With hybrid DFT (HSE06), we obtain for Cs2RbPaF8 (I-4m2) a theoretical lowest direct bandgap of 6.76 eV, a theoretical Eg (with SOC) of 6.55 eV and a theoretical spin-orbit-corrected direct band-gap energy of 6.55 eV.

With hybrid DFT (HSE06), we obtain for Ba2MnGaSe5 (Cmc21) a theoretical lowest direct bandgap of 0.20 eV.

Calculations on C3H4N6O4 (Pna21) with r2SCAN+rVV10 yield a theoretical lowest direct bandgap of 1.84 eV.

In the lab, BP (F-43m) shows a smallest direct gap of 4.25 eV (film, photo- and electroreflectance). Calculations on wurtzite boron phosphide (P63mc) with GW (G₀W₀@r2SCAN) yield a theoretical lowest direct bandgap of 3.80 eV, a Z_VBM of 0.80 and a QP renormalization factor Z_CBM of 0.82.

Calculations on La2PtO4 (Cmce) with hybrid DFT (HSE06) yield a theoretical lowest direct bandgap of 1.95 eV, a theoretical Eg (with SOC) of 1.77 eV and a theoretical spin-orbit-corrected direct band-gap energy of 1.77 eV.

With hybrid DFT (HSE06), we obtain for K3Tb(PO4)2 (P21/m) (remark: 4f levels left out) a theoretical lowest direct bandgap of 7.05 eV.

With hybrid DFT (HSE06), we obtain for Rb3CeSc3Se8 (R-3m) a theoretical lowest direct bandgap of 1.93 eV, a theoretical Eg (with SOC) of 1.66 eV and a theoretical spin-orbit-corrected direct band-gap energy of 1.76 eV.

Calculations on Rb2CuMgF6 (P4/mmm) with hybrid DFT (HSE06) yield a theoretical lowest direct bandgap of 3.18 eV.

With r2SCAN+rVV10, we obtain for Cs2Rb2Sb2O5 (Cm) a theoretical lowest direct bandgap of 3.15 eV and a theoretical Eg (with SOC) of 3.14 eV.

Calculations on C5H9N2O8Tb (C2221) with hybrid DFT (HSE06) (remark: 4f levels left out) yield a theoretical lowest direct bandgap of 6.43 eV.

With r2SCAN+U, we obtain for TlZnVF6 (Imma) a theoretical lowest direct bandgap of 1.87 eV and a theoretical Eg (with SOC) of 1.84 eV.

With hybrid DFT (HSE06), we obtain for Cs2GaVCl6 (Fm-3m) a theoretical lowest direct bandgap of 2.07 eV.

Calculations on CsTlRe2O8 (P-3m1) with hybrid DFT (HSE06) yield a theoretical lowest direct bandgap of 4.87 eV, a theoretical Eg (with SOC) of 4.70 eV and a theoretical spin-orbit-corrected direct band-gap energy of 4.71 eV.

Calculations on Mg2ZnAs2 (P3m1) with hybrid DFT (HSE06) yield a theoretical lowest direct bandgap of 1.42 eV and a theoretical Eg (with SOC) of 1.07 eV.

Calculations on Eu2(SO4)3 (R-3c) with hybrid DFT (HSE06) yield a theoretical lowest direct bandgap of 3.08 eV.

With hybrid DFT (HSE06), we obtain for double perovskite NiMnIn2O6 a theoretical lowest direct bandgap of 2.90 eV.